Calculated properties

Q: What does r2SCAN meta-GGA give for hexagonal ordered CdS0.5Se0.5 in P-6m2 (+1.2% (0001) biaxial strain)?
A: The minimum optical phonon frequency ω_min at the Γ point (imaginary modes negative) is 52.98 cm-1.

Q: What does PET-OMat-S (machine-learned potential) give for Ca3Mn2O7 in Cmc21 (+3% uniaxial strain along [001])?
A: The volume per atom is 11.8 Å3/atom.
When unstrained Ca3Mn2O7 (Cmc21) is measured, the volume is 11.10 Å³/atom (298 K, diffraction).

Task: estimate the MACE-MPA-0 (machine-learned potential) result for trigonal CuGaS2 in P3m1.
Answer: elastic tensor component C44 19.33 GPa

Q: What does DFT (PBEsol) give for zinc-blende CdS?
A: The calculated minimum vertical band gap is 0.898 eV.
Experimentally, CdS (F-43m) has a band gap of 2.42 eV (sphalerite, 298 K).

Task: estimate the HSE06 hybrid DFT result for orthorhombic Li2BiSbS4 in Pmma (P = 1.5 GPa).
Answer: calculated band gap 0.00 eV

Task: estimate the PET-OMat-S (machine-learned potential) result for monoclinic ordered W0.125Mo0.875 in P2/m (+3.6% [001]/[010] shear strain).
Answer: E_strained − E_unstrained 6.884 meV/atom and shear stress component 3.865 GPa

Q: What does DFT (PBEsol) give for CuAu-I-type GaAs0.5Sb0.5 (remark: doubtful)?
A: The elastic tensor component C13 is 41.57 GPa, the elastic tensor component C33 is 93.27 GPa and the elastic tensor component C44 is 42.26 GPa.

Q: What does HSE06 hybrid DFT give for a sheet of ZrTiSe2Te2 (+1.5% biaxial strain in its plane)?
A: The calculated band gap is 0.00 eV.

Q: What does DFT (PBEsol) give for NaCl-type GdBi?
A: The maximum local spin moment is 6.779 μB.

Q: What does vdW-DF-cx give for YAl3O6 in C2/m (-2.4% biaxial strain in the (001) plane) (remark: doubtful)?
A: The hole effective mass (harmonic mean over directions) is 1.256 m_e.

Q: What does CHGNet 0.3.0 (machine-learned potential) give for monoclinic CrTiCN in Cm?
A: The volume per atom is 9.2 Å3/atom.

Task: estimate the HSE06 hybrid DFT result for trigonal WMoS3Se in P3m1.
Answer: calculated minimum vertical band gap 1.512 eV